Computed values

ilmenite cadmium metastannate, -1.5% [11-20] uniaxial strain by DFT-r2SCAN => V/N 13.0 Å3/atom
Au2HfMg in Fm-3m, #225 by r2SCAN+rVV10 => density of states within about 0.2 eV of the Fermi energy 0.460 states/eV per atom, average band velocity magnitude at E_F 7.008 10⁵ m/s
r-BN in R3m, +1% uniaxial strain along [11-20] by rev-vdW-DF2 => softest optical mode frequency at q = 0 (negative if unstable) 741.6 cm⁻¹, mean phonon thermal conductivity κ_ph at a temperature of 300 K 291.1 W/m·K, lattice thermal conductivity perpendicular to the c axis at room temperature 432.0 W/m·K, mean phonon thermal conductivity κ_ph at room temperature, excluding phonon-isotope scattering 340.2 W/m·K; vs measured: unstrained BN (cubic, F-43m): thermal conductivity 600 W/(m K) (polycrystal); unstrained BN (h-BN, P63/mmc): thermal conductivity 390 W/(m K) (in the basal plane, 298 K)
GaHg3La4 in R-3m, #166 by WC => computed band gap 0.00 eV
CdY2La in Pmm2, #25, same cell size and shape as LaY2In by MS-PBEl => density of states within about 0.2 eV of the Fermi energy 1.198 states/eV per atom, average band velocity magnitude at E_F 2.360 10⁵ m/s
copper thiophosphate (Cu3PS4) in Pmn21, #31 by DFT-HSE06 => computed lowest direct bandgap 2.402 eV
FeSi2 in Fm-3m, +2.4% biaxial strain in the (001) plane by DFT-HSE06 (remark: without LO-TO splitting) => highest phonon wavenumber at q = 0 (without LO–TO splitting) 324 cm⁻¹
PbPd2Mn in Fm-3m, #225, (001) biaxial strain, ε = +1.2% by DFT-r2SCAN (remark: without LO-TO splitting) => highest phonon wavenumber at q = 0 (without LO–TO splitting) 157 cm⁻¹
ordered TiSi0.75Ge0.25 in C2/m, #12 by PET-MAD-S 1.6 (machine-learned potential) => V/N 14.9 Å3/atom
L12 InAg3 by PET-OMAD-S (machine-learned potential) => V/N 17.8 Å3/atom; vs measured: volume 17.79 Å³/atom (diffraction)
Sn3Ge8C in P3m1 by DFT-HSE06 => computed band gap 0.00 eV
FrGe2F5 in I4/mmm by DFT-HSE06 => softest optical mode frequency at q = 0 (negative if unstable) -332.9 cm⁻¹
LaMnGe in P4/nmm by DFT-r2SCAN (remark: doubtful: it relaxed to a cell whose proportions differ from the given one's by over 8%) => V/N 23.1 Å3/atom
YbHgSn in P63mc, +2% biaxial strain in the (0001) plane by r2SCAN-L (remark: doubtful) => density of states within about 0.2 eV of the Fermi energy 0.162 states/eV per atom
In2Hf in P4/mmm, #123 by DFT-r2SCAN => in-plane ρλ product 10.69 10⁻¹⁶ Ω m², c-axis resistivity scaling figure of merit (ρ_0λ) 14.76 10⁻¹⁶ Ω m²
chalcopyrite silver aluminum sulfide, (110) biaxial strain, ε = +1.2% by PET-OMat-S (machine-learned potential) => V/N 21.9 Å3/atom; vs measured: unstrained AgAlS2 (I-42d): volume 20.80 Å³/atom (diffraction)
YbCs2Cl4 in I4/mmm, #139, at a pressure of 4.5 GPa by DFT (LDA) => V/N 28.2 Å3/atom
In5N3P2 in R-3m by DFT (LDA) (remark: doubtful: it includes the strain energy of another functional's geometry) => formation energy 0.02 eV per atom
Sn2Mn3VC2 in P3m1, #156 by DFT-r2SCAN => density of states within about 0.2 eV of the Fermi energy 0.420 states/eV per atom, degree of spin polarisation around E_F -37.18 %, highest spin moment of any atom 3.059 Bohr magnetons
LuScB2O6 in R-3 by DFT-r2SCAN => bulk modulus B_0 167 GPa
HfBaN2O8 in C2/m, #12 by GW (G₀W₀@HSE06) => computed lowest direct bandgap 6.386 eV
hexagonal-diamond germanium in P63/mmc, #194, (0001) biaxial strain, ε = +2.4% by DFT-r2SCAN => strain component in the direction normal to (0001) -0.696 %
AgScSSe in R3m, #160 by DFT-r2SCAN => m_h* (harmonic average over directions) 0.427 m₀
ScBiS3 in R3c, +0.8% uniaxial strain along [1-100] by PET-OMAD-S (machine-learned potential) => V/N 23.4 Å3/atom